Q: What does GGA-PBEsol give for the (010) surface of Rb₂CaHfSe₄ in C2/m (6.1 Å thin film)?
A: The calculated band gap is 0.00 eV.

Q: What does GGA-PBEsol give for VNbO₄ in P2₁?
A: The lattice constant a is 5.527 Å, the lattice constant b is 4.703 Å and the lattice constant c is 5.538 Å.

Q: What does LDA give for a (0001)-oriented film of ordered Hf₀.₂₅Ti₀.₇₅ (ca. 9 Å thick, outermost hafnium exchanged for aluminum)?
A: The density of states within about 0.2 eV of the Fermi level is 1.627 states/eV per atom, the spin polarisation near the Fermi level is -1.01 % and the largest spin moment on one atom is 0.094 μB.

Task: estimate the r²SCAN result for a Cl dopant on an O site (site 3 of 6) in Pb₃ZrTi₂O₉ in Cm (1-in-18 replacement) (remark: doubtful: the moment doesn't fit the electron count, so bands are partly filled on this k-mesh).
Answer: calculated widest gap near the Fermi level 2.408 eV and calculated gap between filled and empty levels 0.000 eV

Task: estimate the GGA-PBE result for the (010) surface of AuAlAsBr in Cc (9.1 Å thin film) (remark: doubtful: it includes the strain energy of another functional's geometry).
Answer: surface energy 0.25 J/m²

Task: estimate the LDA result for ordered Ca₃Si₀.₅Ge₀.₅N in Fm3̄m.
Answer: bulk modulus 67 GPa

Task: estimate the PET-OMat-S (machine-learned potential) result for Pb substituting for Al in Ga3AlN4 in P-43m (1 in 4).
Answer: substitution energy 5.60 eV

Task: estimate the GGA-PBEsol result for Cd substituting for In in Nb2InC MAX phase in P63/mmc (12.5% Cd).
Answer: density of states within about 0.4 eV of the Fermi level 0.423 states/eV per atom

Q: What does GGA-PBE give for the (111) surface of cuprite-type Ag₂O (8.3 Å thin film)?
A: The surface energy is 0.48 J/m².

Task: estimate the GGA-PBE result for ordered Mg₀.₅Zn₀.₅Te in P3m1.
Answer: calculated band gap 1.38 eV

Q: What does r²SCAN give for a (010)-oriented film of ordered Sn₀.₅Ge₀.₂₅Si₀.₂₅ (thickness ≈ 8 Å, indices referred to the ordered cell, Pb substituted for the outermost Ge)?
A: The work function is 4.08 eV.

Q: What does r²SCAN+rVV10 give for hcp Ru?
A: The volume is 13.4 Å³ per atom.
Measurements on Ru (P63/mmc) find a volume of 13.57 Å³/atom (diffraction).

Q: What does PBE+D3(BJ) give for a Sc dopant on a Sn site in TaSn₂Se₆ in P3̄m1 (1-in-8 replacement)?
A: The substitution energy is -2.55 eV.

Q: What does GGA-PBE give for a C dopant on a N site (next to 3 Al and 1 Sc) in ordered Sc₀.₅Al₀.₅N in P3m1 (1-in-18 replacement)?
A: The lattice constant a is 3.361 Å, the lattice constant c is 5.178 Å, the mean distance from the doped site to its 4 nearest neighbours is 2.099 Å and the change in volume per atom is 0.645 %.

Q: What does GW (G0W0 from PBE) give for In₂Ga₄P₃As₃ in Cm?
A: The calculated band gap is 1.24 eV.

Task: estimate the PBE0@PBE result for the (001) surface of HfSnO4 in P21/c (5.3 Å film).
Answer: calculated band gap 5.00 eV